Simulation summary

Calculations on Co2B (#140) ([110] axis strained uniaxially by -0.5%) with PBEsol+DMFT yield a maximum long-time d-shell magnetic moment in the paramagnetic phase of 0.440 μB, a largest instantaneous d-electron local moment of 1.483 μB and a mass enhancement m*/m of 1.742. Calculations on TiS2 (Pa-3) with DFT-LDA (remark: doubtful: it includes the strain energy of another functional's geometry) yield a heat of formation of -1.18 eV/atom. Measurements on TiS2 (P-3m1) find a formation enthalpy of -407 kJ/mol (powder, thermochemical tables of Kubaschewski et al.). Calculations on HfZr3P4 (#164) (+2.25% shear, axes [11-20] and [1-100]) with DFT (PBEsol) yield a N(E) within ~0.4 eV of EF of 0.289 states/eV per atom, a strain-induced change in total energy of 1.777 meV atom⁻¹ and a σ_shear of 1.407 GPa. Calculations on Pb2ScNbO6 (#12) with MACE-MPA-0 (machine-learned potential) (remark: without LO-TO splitting) yield a highest optical phonon frequency at Γ of 744 cm^-1. Calculations on PdAu2 (#12) ([010] axis strained uniaxially by -3.6%) with DFT (r2SCAN) yield a unit-cell edge length a of 9.129 Å, a lattice parameter b of 3.926 Å, a lattice parameter c of 5.839 Å, a density ρ of 16.69 g cm⁻³, a mean distance to the closest neighbouring atom of 2.825 Å and a shortest bond length from Pd to its first coordination sphere of 2.816 Å. With DFT (r2SCAN), we obtain for M'-LuTaO4 a median photon energy of the optical transitions of 9.289 eV. Calculations on Ti2W5 (#69) (-2.25% (001) biaxial strain, out-of-plane dimension fixed) with DFT (r2SCAN) yield a mean distance to the closest neighbouring atom of 2.694 Å, a shortest bond length from Ti to its first coordination sphere of 2.694 Å and a first-shell Ti bond distance (max.) of 2.736 Å. With rev-vdW-DF2, we obtain for AlGa3Te3Se (#8) ((001) biaxial strain, ε = +0.5%) a strain-induced change in total energy of 0.324 meV atom⁻¹ and an average in-plane stress (tensile positive) of 0.421 GPa. With r2SCAN+rVV10, we obtain for FeV2TeS5 (Cm) an average of the 7 shortest interatomic distances from the V site of 2.445 Å. Calculations on LaTlSeTe (#187) with PBE0 yield a volume of 35.2 Å³ per atom. With r2SCAN+D3(BJ), we obtain for ScBi3Sb2Se9 (#156) a calculated direct band gap of 0.448 eV. With BLYP, we obtain for Nb2VN3 (I4/mmm) a N(E) within ~0.2 eV of EF of 0.602 states/eV per atom, a spin polarisation near the Fermi level of 14.92 % and a largest atomic spin magnetic moment of 0.749 μB. Calculations on Hf2Fe2Zn (#71) with DFT (r2SCAN) yield a N(E) within ~0.2 eV of EF of 0.605 states/eV per atom. With r2SCAN+D3(BJ), we obtain for SbTeSe4 (#5) a heat of formation of -0.09 eV/atom. Calculations on WMo2O8 (#164) ((001) biaxial strain, ε = +2%) with hybrid DFT (HSE06) yield a calculated Eg of 0.00 eV. With DFT (r2SCAN), we obtain for sanmartinite (ZnWO4) ([001] axis strained uniaxially by +1%) a volume of 11.1 Å³ per atom. When unstrained ZnWO4 (P2/c) is measured, the volume is 11.07 Å³/atom (293 K, diffraction). Calculations on NbRu7 (#225) with DFT-LDA (remark: doubtful) yield a N(E) within ~0.2 eV of EF of 0.951 states/eV per atom. Calculations on Sc4ZrFe5 (#123) (at 4 GPa) with PBEsol+DMFT yield a maximum long-time d-shell magnetic moment in the paramagnetic phase of 1.199 μB, a largest instantaneous d-electron local moment of 2.028 μB and a mass enhancement m*/m of 1.947. With hybrid DFT (HSE06), we obtain for LaNi2C4 (#141) a N(E) within ~0.4 eV of EF of 0.221 states/eV per atom. Calculations on LaAgAsF (#129) with hybrid DFT (HSE06) yield a calculated direct band gap of 0.537 eV. With DFT (r2SCAN), we obtain for Ir2Cu3Al3 (P3m1) a N(E) within ~0.2 eV of EF of 0.313 states/eV per atom. Calculations on ScMn2P2 (I4/mmm) with DFT (PBEsol) yield a density ρ of 5.565 g cm⁻³, a mean distance to the closest neighbouring atom of 2.336 Å, a unit-cell edge length a of 3.761 Å, a lattice parameter c of 9.148 Å and an average of the 16 shortest interatomic distances from the Sc site of 2.930 Å. Calculations on HfMnCoPt (#47) with optB86b-vdW yield a N(E) within ~0.2 eV of EF of 0.648 states/eV per atom, an average Fermi velocity of 3.589 10⁵ m/s, a spin polarisation near the Fermi level of -63.65 % and a largest atomic spin magnetic moment of 3.042 μB. With SOGGA11, we obtain for BaAu2 (#191) (at the lattice parameters of BaGe2) (remark: doubtful) an average Fermi velocity of 5.128 10⁵ m/s. Calculations on SrCuSe2 (#63) ((001) biaxial strain, ε = -1.2%) with AM05 yield a calculated Eg of 0.00 eV. Calculations on FeWP2 (P63/mmc) with DFT (r2SCAN) yield a unit-cell edge length a of 3.273 Å, a lattice parameter c of 11.28 Å, a density ρ of 9.575 g cm⁻³ and a mean distance to the closest neighbouring atom of 2.308 Å. With DFT-LDA, we obtain for an atomically thin sheet of SnSe (+1.5% in-plane biaxial strain) an electron affinity χ of 3.83 eV. Calculations on Al8As7Sb (#121) with DFT (r2SCAN) yield a calculated Eg of 1.60 eV. Calculations on Cu2GaVS4 (#82) with DFT (r2SCAN) yield a largest atomic spin magnetic moment of 1.888 μB. Calculations on Ge4Sn2STe5 (P3m1) with DFT (PBEsol) (remark: without LO-TO splitting) yield a highest optical phonon frequency at Γ of 206 cm^-1. With DFT-LDA, we obtain for CoPdB2 (#26) a volume of 8.8 Å³ per atom. Calculations on Ag5Sn2 (#123) with DFT (r2SCAN) (remark: doubtful: it relaxed to a cell whose proportions differ from the given one's by over 8%; without LO-TO splitting) yield a highest optical phonon frequency at Γ of 159 cm^-1.